Calculated properties

rhombohedral AlZr₂C [R3̄m] / vdW-DF-cx / theoretical bandgap energy 0.0 eV
monoclinic ReNb₃Se₈ [Cm] / LDA / theoretical bandgap energy 0.0 eV
trigonal Al₆CuNiPt₂ [P3m1] / HSE03 / theoretical bandgap energy 0.0 eV
tetragonal Sn₂Pb₂SSe₃ [P4mm], (110) slab, 6.0 Å film / HSE06 / theoretical bandgap energy 1.5 eV
monoclinic ZrIn₂Te₃ [C2/m], (010) slab, 6.4 Å film / HSE06 / theoretical bandgap energy 0.5 eV
orthorhombic CuFrO₂ [Cmcm], (100) slab, 5.5 Å film / HSE06 / theoretical bandgap energy 3.0 eV
Ni₂BaSi, (100)-oriented film, about 10 Å thick, with Ca for the outermost Ba / PBEsol / theoretical bandgap energy 0.0 eV
SnAt2 [P63mc], sheet, 1 layer / HSE06 / theoretical bandgap energy 2.1 eV
orthorhombic Ga₂Zn₅La [Immm], (100) slab, 10.1 Å film / r2SCAN / theoretical bandgap energy 0.0 eV
monoclinic CuAuF₆ [P2₁/c], (010) slab, 5.5 Å film / HSE06 / theoretical bandgap energy 1.7 eV
ZrV2Ru3 [P4/mmm] / HSE06 / theoretical bandgap energy 0.0 eV
orthorhombic Pd₂LuSi [Pnma], (100) slab, 10.7 Å film / HSE06 / theoretical bandgap energy 0.0 eV
CaLaInGa [F-43m] / HSE06 / theoretical bandgap energy 0.0 eV
AlGa2S3 [Cm] / TPSSh / theoretical bandgap energy 2.6 eV
tetragonal ZnMgGeSiAs₄ [I4̄] / MS1 / theoretical bandgap energy 1.3 eV
orthorhombic BiIn₂Te [Cmcm], (001) slab, 9.2 Å film / r²SCAN+D4 / theoretical bandgap energy 0.0 eV
orthorhombic WCrVMnO₈ [Cmm2] / PBEsol / theoretical bandgap energy 0.0 eV
trigonal SnHgSe [P3m1], (112̄0) slab, 8.3 Å film / HSE06 / theoretical bandgap energy 1.7 eV
Nb2MoZn [P4/mmm] / HSE06 / theoretical bandgap energy 0.0 eV
PtSbAs [P21/c], (001) surface, 6.3 Å film / HSE06 / theoretical bandgap energy 0.0 eV
orthorhombic calcium iridate (CaIrO₃) [Cmcm] / LDA / theoretical bandgap energy 0.0 eV [measured: band gap = 0.34 eV (post-perovskite, resistivity)]
Nb₁₁Ta, (001)-oriented film, about 15 Å thick, with Ti for the outermost Nb / HSE06 / theoretical bandgap energy 0.0 eV
cubic AlRhRuTi [F4̄3m] / r2SCAN (remark: doubtful: the gap is so narrow that the bands may be crossed or inverted) / theoretical bandgap energy 0.1 eV
orthorhombic Ag₃AsSe₄ [Pmn2₁], (100) slab, 11.9 Å film / HSE06 / theoretical bandgap energy 1.5 eV